K3OBr (space group P4/mbm) by WC -> V/N 27.8 Å3/atom
SnSr4Te5 (space group I4/mmm, No. 139), +1.5% [001] uniaxial strain by GGA-PBEsol -> V/N 35.6 Å3/atom
AlCl7Se (space group P1, No. 1), 8 GPa by MACE-MPA-0+D3(BJ) (machine-learned potential) -> V/N 21.1 Å3/atom [measured: AlCl7Se (P1) at ambient pressure: volume = 28.02 Å³/atom (diffraction)]
AlN (space group R3m), at 7.5 GPa by MEAM (force field) -> V/N 10.1 Å3/atom [measured: AlN (P63mc) at ambient pressure: volume = 10.43 Å³/atom (diffraction)]
Bi2BrISe2 (space group Pm, No. 6) by SevenNet-l3i5+D3(BJ) (machine-learned potential) -> V/N 32.8 Å3/atom
Cd2SSe (space group R3m, No. 160), biaxial ε∥ = +1.5%, (0001) plane by Stillinger-Weber (force field) -> V/N 26.8 Å3/atom
CdHg3STe3 (space group Amm2, No. 38) by GGA-PBEsol -> V/N 31.9 Å3/atom
Y2CrN (space group C2/m) by GGA-PBEsol -> V/N 18.7 Å3/atom